1. Ca3Pt4Zn7 [C2/m]: r²SCAN, from the Fermi surface mean intraband plasma frequency 3.95 eV
2. HoFeRu [Imma]: r²SCAN enthalpy of formation -0.27 eV atom⁻¹
3. CaAl2Sb2O7 [R-3], temperature: 900, bands: hse06, carriers: electrons, doping: 19: r²SCAN's bands fitted to HSE06's (with spin-orbit coupling) E_g of the adopted band structure in HSE06 with spin-orbit interaction 4.42 eV
4. β-SrCN2: G0W0 with spin-orbit coupling calculated band gap 5.50 eV
5. TlSbP2Se6 [P2_1]: r²SCAN+rVV10 magnetization M 0.00 μB per atom
6. Ge2Te3 [C2/m]: r²SCAN volume per atom 38.9 Å^3/atom
7. La8NiIr5 [I-4]: Ziman's formula (on r²SCAN's electron-phonon coupling, with PBEsol's spin-orbit correction) relative increase in electron-phonon resistivity with temperature at 300 K in r²SCAN (spin-orbit correction included, if any) 0.340 % per K
8. Y4Ti3O12 [P1]: DD-RSH-CAM with spin-orbit coupling calculated energy by which the lowest direct gap exceeds the band gap with the DD-RSH-CAM functional 0.15 eV
9. PrMn2Ge2 [I4/mmm]: r²SCAN G-modulus 56 GPa, Young's modulus of elasticity 136 GPa
10. Ti3Co4Zn [R-3m]: r²SCAN transport spin polarization (negative if minority spins dominate) 99 %, minimum plasma frequency over all directions 3.25 eV, intraband plasma frequency maximised over crystal directions 3.28 eV, resistivity–mean free path product 19.7 10⁻¹⁶ Ω m², minimum ρλ over the transport axes 19.5 10⁻¹⁶ Ω m², resistivity × electron MFP, worst axis 20.1 10⁻¹⁶ Ω m²
11. baddeleyite-type NbON [P21/c]: rev-vdW-DF2 volume per atom 10.7 Å^3/atom; vs expt.: volume = 10.65 Å³/atom (diffraction)
12. double perovskite Ba2HoNbO6: r²SCAN0 (remark: 4f levels left out) calculated E_g (direct) 5.67 eV
13. Sc3TeI7 [P3m1]: r²SCAN+rVV10 K_0 18 GPa
14. RuSn2 [I4/mcm]: r²SCAN K_0 133 GPa
15. Y3GeSe2(001) [Immm]: r²SCAN surface energy 0.87 J/m2
16. CuInTeS [I212121], (011) surface: r²SCAN surface energy 0.35 J/m2
17. Rb2Te3O7 [P-1]: HSE06 calculated E_g (direct) 4.42 eV
18. α-SrSiO3 [C2/c], temperature: 300, mass of: Sr, mass: 40.1: Boltzmann equation in r²SCAN, with Sr's mass set to 40.1 relative coherence contribution to the lattice thermal conductivity at 300 K (BTE, r2SCAN, one element's mass changed) 12.85 %, relative weight of four-phonon processes in the scattering of heat-conducting phonons at 300 K after changing the mass of one atomic species (r2SCAN Boltzmann transport) 6.9 %, phonon mean free path at 50% cumulative lattice thermal conductivity at 300 K (BTE, r2SCAN, one element's mass changed) 28.4 nm, κ_L along a at 300 K (BTE, r2SCAN, one element's mass modified) 3.14 W/m-K, r2SCAN lattice thermal conductivity κ_lat in the b direction at 300 K from the Boltzmann transport equation with one element's mass altered 3.10 W/m-K, lattice thermal conductivity along the c axis at 300 K (BTE, r2SCAN, one element's mass modified) 3.93 W/m-K
19. ZrCuSn [Pnma]: Ziman's formula (on r²SCAN's electron-phonon coupling, with PBEsol's spin-orbit correction) relative increase in electron-phonon resistivity with temperature at 300 K in r²SCAN (spin-orbit correction included, if any) 0.355 % per K
20. Cu2BeGeS4 [I-42m], bands: hse06, direction: fastest, kelvin: 300, field: 100, length: 50, deformation: 0.5: ensemble Monte Carlo (on r²SCAN's valleys corrected by HSE06, with an input set by hand) (remark: with an input chosen by hand) electron peak velocity v_peak 1.19 10⁷ cm/s, field E at which electron v_d reaches 90% of v_max 67 kV/cm, relative decrease in electron velocity between the peak-velocity field and twice that field 11 %, electron drift velocity at 100 kV/cm 1.18 10⁷ cm/s, ensemble-averaged electron energy at a field strength of 100 kV/cm 0.128 eV, electron v_avg from x = 0 to 50 nm under an applied field of 100 kV/cm 1.19 10⁷ cm/s
21. Ca3AlN3 [P2_1/c]: r²SCAN r2SCAN Boltzmann-transport lattice thermal conductivity κ_l along the best-conducting direction at 300 K 3.51 W/m-K
22. ZnIn4P4S [R3m]: HSE06 calculated E_g (direct) 1.38 eV
23. RbBaMnO4 [Pnma]: r²SCAN+U G-modulus 25 GPa, Young's modulus of elasticity 64 GPa
24. Cu2BeGeTe4 [I-4]: HSE06+D3 volume per atom 24.4 Å^3/atom